DFT results

HgGaO2 in Cmmm by SevenNet-l3i5 (machine-learned potential) → heat of formation -1.14 eV per atom
BiVC2 in P63mc by GGA-PBE (remark: doubtful: it includes the strain energy of another functional's geometry) → heat of formation 0.87 eV per atom
Cs4Rb2V2O7 in P21/c by PBE+U → heat of formation -2.07 eV per atom
ordered Ge0.75Sn0.25 in P3m1 by PET-OMAD-S (machine-learned potential) → heat of formation 0.05 eV per atom
Janus SnSSe in P3m1 by LDA (remark: doubtful: it includes the strain energy of another functional's geometry) → heat of formation -0.40 eV per atom
ordered Sc2Se0.5S2.5, isolated sheet by PET-MAD-S 1.6+D3(BJ) (machine-learned potential) → heat of formation -1.99 eV per atom
LaLuO3 in P3m1 by GGA-PBEsol → heat of formation -3.45 eV per atom
RbCdBr3 in Pm-3m by GGA-PBEsol → heat of formation -1.32 eV per atom [measured: RbCdBr3 (Pnma): formation enthalpy -727 kJ/mol, or -1.507 eV per atom (by solution calorimetry)]